Q: What does MEAM (force field) give for Fe$_2$Mn (P$\bar{3}$m1, No. 164) (remark: not the ground state)?
A: The Voigt–Reuss–Hill shear modulus is 41.01 GPa, the VRH-averaged elastic modulus E is 113.3 GPa, the elastic modulus C$_{11}$ is 238.7 GPa, the elastic modulus C$_{12}$ is 129.1 GPa, the elastic modulus C$_{13}$ is 110.7 GPa and the elastic modulus C$_{33}$ is 257.7 GPa.

Q: What does PBE give for O$_3$TiV (R$\bar{3}$, No. 148) ((0001)-plane biaxial strain: +1%) (remark: not the ground state)?
A: The length of lattice vector a is 5.089 Å, the cell parameter along the c axis is 13.90 Å, the ρ$_{calc}$ is 4.691 g/cm^3 and the ε$_{zz}$ (z normal to the (0001) plane) is -1.132 %.

Task: estimate the PBE result for O$_6$PbSb$_2$ (P$\bar{3}$1m, No. 162) (P = 4.5 GPa).
Answer: change in cell volume -4.743 %

Task: estimate the r2SCAN result for AsFeS (P2$_1$/c, No. 14) ((001)-plane biaxial strain: -0.75%).
Answer: mean atomic volume 14.0 Å³/atom
In the lab, unstrained AsFeS (P21/c) shows a volume of 14.62 Å³/atom (diffraction).

Task: estimate the GW (G₀W₀@PBE) result for half-Heusler HfNiSi ((001)-plane biaxial strain: +3%).
Answer: theoretical min. direct gap 1.739 eV

Q: What does PBE give for In$_4$P$_3$Sb (P$\bar{4}$3m, No. 215) (remark: without LO-TO splitting)?
A: The top zone-centre optical mode is 284 1/cm.

Q: What does revTPSS give for Hf$_2$N$_4$NbTi (Cmmm, No. 65) (remark: doubtful: it includes the strain energy of another functional's geometry)?
A: The ΔE$_f$ is -1.65 eV per atom.

Task: estimate the WC result for Sr2TiSnO6 (P4/mmm) (at 4 GPa).
Answer: theoretical bandgap energy 2.98 eV

Q: What does PBE+D3(BJ) give for VW2NbS8 (Pmm2) (+1.5% biaxial strain in the (010) plane, other dimensions held)?
A: The mean nearest-neighbour (NN) spacing is 2.400 Å, the shortest V–neighbor distance in the first coordination shell is 2.365 Å and the largest V–ligand distance in the first coordination shell is 2.395 Å.

Task: estimate the MACE-MPA-0 (machine-learned potential) result for Heusler Co$_2$FeGa.
Answer: K$_0$ 210 GPa

Q: What does revPBE give for HfO$_6$RuSn$_2$ (P4/mmm, No. 123) (P = 16 GPa)?
A: The theoretical bandgap energy is 0.00 eV.

Q: What does SevenNet-0 (machine-learned potential) give for C$_6$HfNbTa$_3$Zr (Cm, No. 8) (ε = +2.25% along [001], all other strain components zero)?
A: The strain energy is 8.437 meV atom⁻¹ and the uniaxial stress σ (positive in tension) is 10.05 GPa.

Q: What does HSE03 give for baddeleyite-type TiO2 (P21/c)?
A: The theoretical bandgap energy is 3.49 eV.
As measured, TiO2 (anatase, I41/amd) has a band gap of 3.2 eV.

Q: What does PBE give for hexagonal La2O2S (P-3m1) (-0.75% biaxial strain in the (0001) plane) (remark: doubtful)?
A: The total (electronic + ionic) dielectric constant is 17.2.

Task: estimate the PBE+D3 result for B1 BrK (P = 1 GPa).
Answer: average electron effective mass 0.38 m₀
In the lab, BrK (Fm-3m) at ambient pressure shows an electron mass of 0.7 m_e (polaron mass, low temperature, cyclotron resonance).

Task: estimate the LDA (VWN) result for AlB$_2$Fe$_2$ MAB phase.
Answer: near-Fermi-level density of states (DOS, window half-width ≈ 0.2 eV) 0.546 states/eV per atom, spin polarization near the Fermi level -10.00 % and maximum spin magnetic moment on a single atom 1.239 μB
In experiments on AlB2Fe2 (Cmmm), the ordered moment is 1.19 μB (powder, for Fe, 2 K, saturation magnetization per Fe atom).

Q: What does PBE give for Cu2NiSn (Cmcm) (-0.5% biaxial strain in the (001) plane)?
A: The near-Fermi-level density of states (DOS, window half-width ≈ 0.2 eV) is 0.457 states/eV per atom, the strain energy is 0.510 meV atom⁻¹ and the mean in-plane stress (negative in compression) is -0.958 GPa.

Q: What does r2SCAN give for Sr3CoRhO6 (C2/c)?
A: The net magnetization is 0.36 μ_B/atom.

Task: estimate the MACE-MPA-0 (machine-learned potential) result for Li2NiO2 (Immm) (remark: doubtful: it relaxed to a cell whose proportions differ from the given one's by over 8%).
Answer: mean atomic volume 10.5 Å³/atom
Measurements on it find a volume of 9.39 Å³/atom (diffraction).

Task: estimate the vdW-DF-cx result for HfZrNbN3 (I4mm).
Answer: theoretical bandgap energy 0.00 eV

Task: estimate the SCAN result for AlCo$_4$Fe$_2$In (R$\bar{3}$m, No. 166).
Answer: net magnetization 1.30 μ_B/atom

Task: estimate the WC result for O$_6$PbSrTiZr (P4mm, No. 99).
Answer: theoretical min. direct gap 2.294 eV

Q: What does PBE give for B$_2$HgO$_6$Zr (R$\bar{3}$, No. 148)?
A: The hole effective mass (harmonic mean over directions) is 1.099 m₀.

Q: What does r2SCAN give for AsFZn$_2$ (R3m, No. 160) (P = 10 GPa)?
A: The theoretical min. direct gap is 0.841 eV.

Task: estimate the PBE result for BaO$_6$SrTi$_2$ (R3m, No. 160) ((0001)-plane biaxial strain: -2%).
Answer: ε$_{zz}$ (z normal to the (0001) plane) 0.819 %

Q: What does PET-OMAD-S (machine-learned potential) give for TaW6Mo (P2/m) (-1% biaxial strain in the (001) plane)?
A: The strain energy is 4.295 meV atom⁻¹ and the mean in-plane stress (negative in compression) is -4.349 GPa.

Q: What does PBEsol give for Cr$_2$MgO$_4$ (I4$_1$/amd, No. 141) ((001)-plane biaxial strain: +2%)?
A: The net magnetization is 0.00 μ_B/atom.

Q: What does Tersoff (force field) give for Ge$_7$Si (Pmm2, No. 25) ((001)-plane biaxial strain: -0.5%)?
A: The mean atomic volume is 22.1 Å³/atom.

Q: What does CHGNet 0.3.0 (machine-learned potential) give for IrPt$_3$Si$_4$ (Pm, No. 6)?
A: The mean atomic volume is 15.3 Å³/atom.

Task: estimate the LDA result for Al$_4$As$_2$BiSb (R3m, No. 160).
Answer: mean atomic volume 25.8 Å³/atom

Q: What does PET-MAD-S 1.6 (machine-learned potential) give for CuGaP$_2$Rb (P$\bar{4}$m2, No. 115)?
A: The min. optical phonon freq. at Γ (imag. as negative) is 44.78 1/cm.

Q: What does PBEsol give for Cr$_3$N$_6$Nb$_2$W (Cmmm, No. 65)?
A: The ΔE$_f$ is -0.68 eV per atom.